Q: What does PBE give for the (110) facet of B2 ScCd (12.3 Å thick)?
A: The vacuum work function is 3.83 eV.

Task: estimate the SevenNet-l3i5 (machine-learned potential) result for a neutral N_i center in FeCo2NiB4 (Amm2) (24-site supercell, all Δμ = 0 relative to the elemental phases).
Answer: energy of formation 2.10 eV

Task: estimate the HSE06@PBE result for the (100) facet of NaAg2SbS4 (I-42m) (12.1 Å thick).
Answer: computed direct band gap 2.116 eV

Q: What does LDA give for a sheet of ordered Sn0.75Ge0.25SSe (P3m1) (1-layer)?
A: The computed direct band gap is 0.462 eV.

Task: estimate the PBE+D3 result for the (001) facet of cubic tin dioxide (Pa-3) (5.1 Å thick).
Answer: computed Eg 0.88 eV
In the lab, bulk SnO2 (P42/mnm) shows a band gap of 3.6 eV (bulk).

Task: estimate the MACE-MPA-0 (machine-learned potential) result for Ni3N (P6322).
Answer: volume per atom 9.6 Å^3/atom

Q: What does r2SCAN give for the (11-20) facet of Ag2Cu2Al (R3m) (8.4 Å thick) (remark: doubtful)?
A: The electronic DOS in a window of about ±0.2 eV centered on the Fermi energy is 0.337 states/eV per atom.

Q: What does PBE give for the (10-10) facet of Ga3PAs2 (P6_3mc) (10.2 Å thick)?
A: The VBM depth below vacuum is 4.92 eV.

Q: What does MACE-MPA-0 (machine-learned potential) give for a neutral W-on-Si antisite (site 3 of 4) in W3MoSi8 (P2/m) (24-atom cell, from the pure elements)?
A: The energy of formation is 2.95 eV.

Task: estimate the r2SCAN result for TiMoP2 (Imm2).
Answer: lattice constant a 3.202 angstrom, length of lattice vector b 3.302 angstrom and unit-cell edge length c 11.16 angstrom

Q: What does PBE give for a Ge_Cu center in NiCu2 (Fm-3m) (1 out of 16)?
A: The lattice constant a is 5.507 angstrom, the ⟨dNN⟩ (dopant site, 4-fold coordination) is 2.325 angstrom and the volumetric strain based on volume per atom is 0.891 %.

Q: What does PET-OMat-S (machine-learned potential) give for PtNi4Al5 (P4/mmm)?
A: The compression modulus is 163 GPa.

Task: estimate the r2SCAN result for ordered PbSe0.5Te0.5 (R-3m).
Answer: computed direct band gap 0.781 eV
Experimentally, PbSe0.5Te0.5 (alloy, Fm-3m) has a band gap of 0.3 eV (300 K, optical gap).

Q: What does PBE give for the (100) facet of RuPdGe2 (P2_1) (4.9 Å thick)?
A: The electron affinity (EA) is 4.50 eV.

Task: estimate the PBEsol+D3(BJ) result for an In_Ca center in ordered Sr0.5Ca0.5F2 (R-3m) (-1.5% equibiaxial strain in (0001) ∥ cubic {111}, replacing 1 in every 4).
Answer: net spin magnetization integrated over the cell 1 μB and largest local magnetic moment (spin contribution) 0.482 μB

Task: estimate the r2SCAN result for the (111) facet of nickel disilicide (Fm-3m) (9.4 Å thick).
Answer: vacuum work function 4.63 eV
As measured, NiSi2 (Fm-3m) has a work function of 5.03 eV.

Task: estimate the WC result for the (110) facet of PbGe (F-43m) (9.1 Å thick) (remark: doubtful: it includes the strain energy of another functional's geometry).
Answer: specific surface energy 0.58 J/m²

Task: estimate the rSCAN result for Ta2W3CN4 (P-6m2).
Answer: electronic DOS in a window of about ±0.4 eV centered on the Fermi energy 0.367 states/eV per atom

Q: What does PBE give for Al2InGaO6 (R3) (remark: doubtful: it includes the strain energy of another functional's geometry)?
A: The enthalpy of formation is -2.28 eV/atom.

Task: estimate the PBEsol result for the (11-20) facet of VBGe2 (P3m1) (5.4 Å thick).
Answer: specific surface energy 0.79 J/m²

Task: estimate the PBEsol result for a sheet of germanium telluride.
Answer: electron affinity (EA) 3.42 eV

Q: What does PBEsol give for Cd4SSeTe2 (Cm) (remark: without LO-TO splitting)?
A: The highest optical phonon frequency at Γ is 262 cm^-1.

Q: What does PBE give for the (010) facet of BaLaBi (Imm2) (7.8 Å thick)?
A: The average nearest-neighbor distance is 3.484 angstrom, the slab thickness between the outermost nuclei is 6.336 angstrom and the shortest interatomic distance is 3.360 angstrom.

Q: What does PBEsol give for the (001) facet of LiAlSi (P4/nmm) (13.2 Å thick)?
A: The vacuum work function is 3.14 eV.